Simulation summary

At the r2SCAN+SOC level, CoPtPd₂Si₅ (P3m1, No. 156) shows a volume per atom of 15 Å³/atom. According to r2SCAN, Li₂Ba₇Pb₂P₁₂O₄₀ (P1̄, No. 2) has a volume per atom of 14 Å³/atom. Measurements on Li2Ba7Pb2P12O40 (P-1) find a volume of 14.33 Å³/atom (296 K, diffraction). According to PBEsol+D3, Ca₂Sr₂SiGe (P4̄m2, No. 115) (at a pressure of 3 GPa) has a volume per atom of 30 Å³/atom. At the r2SCAN+D3(BJ) level, C₁₂H₄Cl₄S₄ (P2₁/c, No. 14) (at a pressure of 1 GPa) shows a volume per atom of 14 Å³/atom. Experimentally, C12H4Cl4S4 (P21/c) at ambient pressure has a volume of 14.94 Å³/atom (123 K, diffraction). At the SevenNet-l3i5 (machine-learned potential) level, V₆NiSn (Pm3̄, No. 200) shows a volume per atom of 14 Å³/atom. According to MACE-MPA-0 (machine-learned potential), MoMn3S4 (P-43m) has a volume per atom of 20 Å³/atom. At the SevenNet-0 (machine-learned potential) level, BaAg₂SnSe₃Te (P1, No. 1) (-3% equibiaxial strain in (001)) shows a volume per atom of 30 Å³/atom. According to PET-OMat-S (machine-learned potential), Cd₅SSeTe₃ (R3m, No. 160) (+4.5% equibiaxial strain in (0001)) has a volume per atom of 35 Å³/atom. According to rev-vdW-DF2, Bi₂Ga₂S₃Te₃ (R3m, No. 160) has a volume per atom of 26 Å³/atom. According to rev-vdW-DF2, As2SSe2 (R-3m) (-1.2% uniaxial strain along [11-20]) has a volume per atom of 22 Å³/atom. According to SCAN+rVV10, C₃H₁₂TlN (R3m, No. 160) (at a pressure of 3 GPa) has a volume per atom of 8 Å³/atom. At the r2SCAN level, VZrCN (R3m, No. 160) shows a volume per atom of 11 Å³/atom. At the r2SCAN level, monoclinic SrBiO₃ (+3% equibiaxial strain in (010)) shows a volume per atom of 16 Å³/atom. Experimentally, unstrained SrBiO3 (P21/c) has a volume of 15.38 Å³/atom (diffraction). According to LDA, Ca2AuO2I (R-3m) has a volume per atom of 20 Å³/atom. According to r2SCAN, InAl₄N₂As₃ (R3m, No. 160) has a volume per atom of 19 Å³/atom. At the PBEsol level, CdCr₂VO₆ (R3, No. 146) (R3 ordering, 75% unlike pairs) shows a volume per atom of 10 Å³/atom. According to PET-MAD-S 1.6 (machine-learned potential), BeZn₅S₄Te₂ (P3m1, No. 156) has a volume per atom of 21 Å³/atom. According to MACE-MPA-0 (machine-learned potential), VNi4Si5 (P3m1) has a volume per atom of 13 Å³/atom. At the LDA level, Mg2Sc2Au (I4/mmm) shows a volume per atom of 20 Å³/atom. At the r2SCAN level, TiPt₅P (P4/mmm, No. 123) shows a volume per atom of 15 Å³/atom. According to r2SCAN, Sr3Fe2O4Cl2 (I4/mmm) has a volume per atom of 16 Å³/atom. According to r2SCAN, P₄SiSe₈ (F4̄3m, No. 216) has a volume per atom of 24 Å³/atom. At the r2SCAN level, ScGaAl₂N₄ (P1, No. 1) shows a volume per atom of 12 Å³/atom. According to vdW-DF-C09, Cd₂Hg₂SSe₂Te (Amm2, No. 38) has a volume per atom of 29 Å³/atom.